DFT results

Q: What does rVV10 give for C₃Se₈ (#2)?
A: The E_f is 0.38 eV/atom.

Q: What does PET-OMat-S (machine-learned potential) give for Ta7VAu4 (I4mm)?
A: The E_f is -0.09 eV/atom.

Task: estimate the DFT (PBEsol) result for Nb₃Mo₅ (#123).
Answer: E_f -0.12 eV/atom

In the lab, TiAg (P4/nmm) shows a formation enthalpy of -3.199 kJ/mol (powder, direct synthesis calorimetry).
Q: What does r2SCAN-L give for TiAg (#141)?
A: The E_f is 0.10 eV/atom.

Task: estimate the DFT (PBEsol) result for Ba3Cu6SiGe2 (C2/c).
Answer: E_f -0.27 eV/atom

Task: estimate the SCAN+rVV10 result for Sb₂PBi (#122) (remark: doubtful: it includes the strain energy of another functional's geometry).
Answer: E_f 0.26 eV/atom

Q: What does BLYP give for Pb₂Hg₂ZnTe₅ (#119) (remark: doubtful: it includes the strain energy of another functional's geometry)?
A: The E_f is -0.19 eV/atom.

Task: estimate the HSE06 hybrid DFT result for AuCu₅ (#189).
Answer: E_f -0.02 eV/atom